Computed values

Crystal & Space group & Case & Theory & Remark & Result & measured \\
\hline
RbClF2 & C2/m & - & r2SCAN0 & - & calculated bandgap 6.59 eV & - \\
ordered Ge$_{0.125}$Si$_{0.875}$C & R3m & - & DFT (r2SCAN) & - & formation energy per atom -0.26 eV atom⁻¹ & - \\
Zn$_3$Hg$_2$S$_2$Te$_3$ & R3m & +0.5% biaxial strain in the (10-10) plane & Stillinger-Weber (force field) & - & cell volume per atom 26.8 Å^3/atom & - \\
CuScBaS$_3$ & Cmcm & - & B3PW91 & - & calculated minimum vertical band gap 2.401 eV & band gap 2.06 eV (powder, diffuse reflection spectroscopy) \\
Pb$_4$SSe$_2$Te & P4/mmm & - & WC & doubtful: the gap is so narrow that the bands may be crossed or inverted & calculated minimum vertical band gap 0.083 eV & - \\
PbRb$_2$I$_4$ & C2/m & - & DFT (r2SCAN) & - & orientationally averaged effective hole mass (harmonic average) 1.345 m_0 & - \\
Zn$_2$Ni$_2$NbTi & P$\bar{3}$m1 & -2% uniaxial strain along [1-100] & DFT-PBEsol & - & cell volume per atom 13.0 Å^3/atom & - \\
AgBO$_2$ (silver metaborate) & C2/m & - & DFT (r2SCAN) & - & formation energy per atom -1.61 eV atom⁻¹ & - \\
Hf$_2$WS$_2$Se$_4$ & C2 & - & DFT (LDA) & - & electronic DOS in a window of about ±0.2 eV centered on the Fermi energy 0.606 states/eV per atom & - \\
PdMg$_2$ & I4/mmm & - & hybrid DFT (HSE06) & - & electronic DOS in a window of about ±0.2 eV centered on the Fermi energy 0.301 states/eV per atom; mean Fermi speed 10.23 10⁵ m/s & - \\
TiTaCo2Ge2 & P4mm & on the lattice of TiTaV2Ge2 & SevenNet-0 (machine-learned potential) & without LO-TO splitting & highest-frequency Γ mode without LO–TO splitting 227 cm^-1 & - \\
Sc$_2$Ge & P6$_3$/mmc & - & SevenNet-l3i5 (machine-learned potential) & - & bulk elastic modulus 75 GPa & - \\
Mo$_9$TiTa$_2$ & Immm & - & PET-OMat-S (machine-learned potential) & - & formation energy per atom -0.13 eV atom⁻¹ & - \\
ZnLa$_2$Ca & P4/mmm & - & DFT-PBEsol & - & unit-cell parameter a 3.811 Å; c 8.649 Å; calculated density 5.068 g/cm^3; mean nearest-neighbour distance 3.318 Å & - \\
InAu$_2$Y$_3$ & P4/mmm & - & PET-OMat-S (machine-learned potential) & - & elastic stiffness constant C$_{44}$ 34.91 GPa; Poisson's ratio (Voigt–Reuss–Hill average) 0.310; polycrystalline P-wave velocity 3.576 km s⁻¹; shear sound speed (polycrystalline) 1.875 km s⁻¹; Debye characteristic temperature from elastic data 214.9 K & - \\
Ca$_3$WO$_6$ (tricalcium tungstate) & P2$_1$/c & - & HSEsol+SOC & without LO-TO splitting & highest-frequency Γ mode without LO–TO splitting 844 cm^-1 & highest zone-centre phonon 811 cm⁻¹ (powder, Raman) \\
CdBaPH & P6$_3$mc & on the lattice of BaCaPH & DFT (r2SCAN) & - & lowest optical-branch frequency at the BZ center (negative for an imaginary mode) 51.53 cm^-1 & - \\
K$_3$Rb$_3$TeS$_2$Se$_3$ & R3 & - & DFT-PBEsol & - & lowest optical-branch frequency at the BZ center (negative for an imaginary mode) 29.52 cm^-1 & - \\
Mn$_3$Hg$_3$Se$_4$Te$_2$ & P3m1 & - & PBEsol+DMFT & not the ground state & largest paramagnetic-state d-shell local moment at long times 4.831 μB; largest instantaneous d-shell moment m$_{inst}$ 4.849 μB & - \\
Cd$_3$Pt$_2$Sr & P6/mmm & - & DFT-PBEsol & - & cell volume per atom 21.4 Å^3/atom & - \\
InAl$_2$As$_2$Bi & P3m1 & - & hybrid DFT (HSE06) & - & calculated minimum vertical band gap 0.230 eV & - \\
CdLa$_2$O$_2$ & I4/mmm & - & vdW-DF-cx & - & bulk elastic modulus 62 GPa & - \\
SnPb$_2$Se$_3$ & Immm & - & DFT (r2SCAN) & - & lowest optical-branch frequency at the BZ center (negative for an imaginary mode) -61.55 cm^-1 & - \\
Al$_3$PdHf$_2$ & R$\bar{3}$m & - & DFT (r2SCAN) & - & calculated density 8.915 g/cm^3; mean nearest-neighbour distance 2.732 Å; unit-cell parameter a 5.293 Å; c 12.54 Å; average distance from the Hf site to its 16 nearest neighbors 3.103 Å & - \\
SnSi$_5$ & Cmc2$_1$ & - & GLLB-SC & - & calculated bandgap 0.60 eV & - \\
InGa3As3N & Pm & +1.2% uniaxial strain along [001] & r2SCAN+D3(BJ)-ATM & - & cell volume per atom 20.6 Å^3/atom & - \\
Bi$_3$ScSe$_6$ & R3m & - & PET-OMat-S+D3(BJ) (machine-learned potential) & - & lowest optical-branch frequency at the BZ center (negative for an imaginary mode) 17.21 cm^-1 & - \\
CIn$_4$Cl$_6$O & R3m & - & rVV10 & - & electron effective mass m* 0.86 m_0 & - \\
ordered AlP$_{0.5}$Sb$_{0.5}$ & R3m & - & HISS & - & cell volume per atom 24.4 Å^3/atom & - \\
ZrTi$_4$N$_4$ & I4/m & -4.5% biaxial strain in the (001) plane, other dimensions held & GFN1-xTB (tight binding) & without LO-TO splitting & highest-frequency Γ mode without LO–TO splitting 631 cm^-1 & - \\
Li$_2$K$_2$SeTe & P4mm & - & DFT-PBEsol & - & lowest optical-branch frequency at the BZ center (negative for an imaginary mode) 79.43 cm^-1; average ε$_∞$ 4.399; directionally averaged long-wavelength refractive index 2.098; Δn (n$_e$ − n$_o$) -0.068 & - \\
Ge$_4$SF$_6$ & R3 & - & r2SCAN+D3(BJ) & - & orientationally averaged effective hole mass (harmonic average) 1.289 m_0 & - \\